Computed values

compound	space group	case	theory	remark	magnetic moment [μB per atom]	experimental value
CoCu11	C2/m	-	r2SCAN meta-GGA	-	0.16	-
Mn6FeGaO2	Fm-3m	-	rMS-RPBEl	-	2.11	-
CoAl6	R-3m	spins alternating (11-20) planes	MS-PBEl	-	0.00	-
Hf2MnPt9	I4/mmm	-	r2SCAN meta-GGA	not the ground state	0.41	-
MnFe3PdCo5	Pmm2	-	DFT-LDA	doubtful	1.11	-
MnAl2B2	P4/mbm	-	HSE06 hybrid DFT	-	0.53	-
Fe3ZnCd2	P4/mmm	-	r2SCAN meta-GGA	-	1.36	-
CrRh2Sn	Fm-3m	-	optB86b-vdW	-	0.96	-
MnFe5Cd4	P4/mmm	on the lattice of MnFe5Ga4	OFR2	-	1.12	-
Sr2CoSbO6	I4/m	-	DFT (PBEsol)	not the ground state	0.32	-
FeCo8	I4/mmm	-2% uniaxial strain along [110]	DFT (PBEsol)	-	1.70	-
ruthenium(III) iodide (RuI3)	C2/m	-	HSE06 hybrid DFT	-	0.25	-
URhAl	P-62m	+2.25% uniaxial strain along [0001]	TM	-	0.68	unstrained URhAl (P-62m): saturation moment per atom = 0.35 μB (single crystal, 2 K, SQUID magnetometry)
TaMn2Ga	P4/mmm	+2.4% biaxial strain in the (001) plane	vdW-DF-cx	-	0.49	-
Hf2VTe6	C2/m	-	optB88-vdW	-	0.18	-
iron chromium sulfide (FeCr2S4)	Fd-3m	-	r2SCAN meta-GGA	-	0.29	saturation moment per atom = 0.227 μB (spinel)
Li14Mn2O9	P-3	-	HSE06 hybrid DFT	-	0.40	-
Fe2S3	C2/m	-	DFT (PBEsol)	-	0.50	-
SnV2S5Te	P3m1	+1.5% biaxial strain in the (0001) plane	DFT-LDA	-	0.06	-
TiAlBr6	R-3	-	DFT (PBEsol)	-	0.12	-
RhMn3Ag2	Pm	-	optB88-vdW	-	0.57	-
Ti4WMn5	P4/mmm	-	r2SCAN meta-GGA	doubtful	0.25	-
VFe8	I4/mmm	+0.75% biaxial strain in the (001) plane	DFT (PBEsol)	doubtful	1.77	-
Zn3PrBi2	P-3m1	on the lattice of Li3PrBi2	DFT (PBEsol)	-	0.38	-